As2BiBr4PPd4 (P1), superlattice with 1/1 periodicity | GGA-PBE | mean distance from Bi to its 4 nearest neighbours 2.781 Å
Fe6NiPt (P4/mmm), 1 + 1 superlattice | rSCAN (remark: doubtful: it includes the strain energy of another functional's geometry) | energy of formation -0.09 eV/atom
CdSe2Te2Zn3 (P3m1) | Stillinger-Weber (force field) | volume 26.7 Å³/atom
CdCuKS2 (I-4m2) | GGA-PBEsol | energy of formation -0.66 eV/atom
LaGeSn (I-4m2) | GGA-PBE | volume 27.8 Å³/atom
cubic Rb2Se | GGA-PBE | energy of formation -1.07 eV/atom
Cd2Pb2SSe2Te (Pm), superlattice with 1/1 periodicity | HSE | calculated band gap 0.93 eV
tetragonal Si2W (I4/mmm) | DFT-LDA | volume 13.1 Å³/atom; vs measured: volume = 13.48 Å³/atom (diffraction)
Sb2SeTe2, freestanding sheet | r2SCAN+D3(BJ) | calculated band gap 0.97 eV
In3GaAl2Sb3As3 (Pmm2), 1 + 1 superlattice | GGA-PBEsol | volume 28.5 Å³/atom
1T-SSeTi (P3m1), superlattice with 1/1 periodicity | r2SCAN+D3(BJ) | calculated band gap 0.00 eV
AuCoFe2 (Pmmm) | GGA-PBE | density of states within about 0.4 eV of the Fermi level 0.827 states/eV per atom | spin polarisation near the Fermi level -56.38 % | largest spin moment on one atom 2.706 μB